According to r2SCAN+U, AgCu₃O₂ [No. 64] has a volume of 14 Å^3/atom.
At the DFT (r2SCAN) level, Mg₂VIr₃ [No. 123] shows a volume of 14 Å^3/atom.
At the DFT (PBEsol) level, Ta₃Os [No. 123] shows a volume of 17 Å^3/atom.
According to DFT (r2SCAN), Rb₂PbO₃ [No. 12] has a volume of 18 Å^3/atom. Measurements on Rb2PbO3 (Cmc21) find a volume of 20.34 Å³/atom (diffraction).
At the DFT (r2SCAN) level, YCoGe₂ [No. 63] shows a volume of 18 Å^3/atom.
At the r2SCAN+rVV10 level, HgGa2Al2 [R-3m] shows a volume of 18 Å^3/atom.
At the r2SCAN+rVV10 level, WMoSe₂S₂ [No. 187] shows a volume of 19 Å^3/atom.
According to DFT (PBEsol), Co₂InP [No. 59] has a volume of 14 Å^3/atom.
At the DFT (PBEsol) level, Ti₂Nb₂V₃Zn₅ [No. 187] shows a volume of 14 Å^3/atom.
According to DFT (r2SCAN), MgPd₄Au₃ [No. 139] has a volume of 16 Å^3/atom.
At the DFT (r2SCAN) level, Mg₂BC [No. 160] shows a volume of 12 Å^3/atom.
According to DFT (r2SCAN), W₂Si₃ [No. 139] has a volume of 14 Å^3/atom.
At the DFT (r2SCAN) level, LaAg₄Zn₄In₄ [No. 140] shows a volume of 20 Å^3/atom.
At the hybrid DFT (HSE06) level, Be₂As₂O₇ [No. 31] shows a volume of 13 Å^3/atom.
At the HSE06+D3 level, SbICl₂ [No. 11] shows a volume of 31 Å^3/atom.
According to DFT (r2SCAN), Sc₄TiN₅ [No. 87] has a volume of 11 Å^3/atom.